r²SCAN gives Y3PdZn2 (P4/mmm) a volume of 22.2 Å³/atom.

GGA-PBEsol predicts that Gd3GaO (Pm-3m) (remark: not the ground state) has a volume of 20.7 Å³/atom.

GGA-PBEsol predicts that brookite titania (-0.8% uniaxial strain along [001]) has a volume of 10.6 Å³/atom. Experiment gives unstrained TiO2 (Pbca) a volume of 10.72 Å³/atom (diffraction).

HSE predicts that Nb9Fe2Ru (C2/m) (+1% biaxial strain in the (001) plane) has a volume of 16.2 Å³/atom.

MS1 predicts that ordered CuGa0.25Al0.75 (P4/mmm) has a volume of 13.1 Å³/atom.

GGA-PBEsol gives La3LuN2Se2F2 (Cm) a volume of 20.7 Å³/atom.

N12 predicts that Nb2W3Ta4 (P-3m1) has a volume of 16.9 Å³/atom.

r2SCAN+D3(BJ)-ATM gives TaNSe (C2/m) a volume of 19.9 Å³/atom.

rVV10 gives HfTiSe2Te2 (P-3m1) (+1% uniaxial strain along [11-20]) a volume of 26.6 Å³/atom.

SOGGA11 predicts that NbPt2 (Immm) (+0.8% biaxial strain in the (001) plane) has a volume of 15.9 Å³/atom. As measured, unstrained NbPt2 (Immm) has a volume of 15.60 Å³/atom (diffraction).

HISS predicts that La2Al2S (C2/m) has a volume of 25.5 Å³/atom.

PET-MAD-S 1.6 (machine-learned potential) gives CsTlCuAgBr3Cl (P1) a volume of 34.6 Å³/atom.

rev-vdW-DF2 gives 2H-molybdenum ditelluride (P6_3/mmc) (-0.5% uniaxial strain along [0001]) a volume of 25.4 Å³/atom. In experiments on unstrained MoTe2 (P63/mmc), the volume is 24.96 Å³/atom (diffraction).

GGA-PBEsol predicts that ordered AlAs0.8Sb0.2 (Imm2) (remark: doubtful: two programs disagree under PBEsol) has a volume of 24.0 Å³/atom.

PET-OMAD-S (machine-learned potential) predicts that ordered Mg0.6Cd0.4O (I4/mmm) has a volume of 11.1 Å³/atom.

rSCAN gives SrRhNiGa2 (I-4m2) a volume of 18.7 Å³/atom.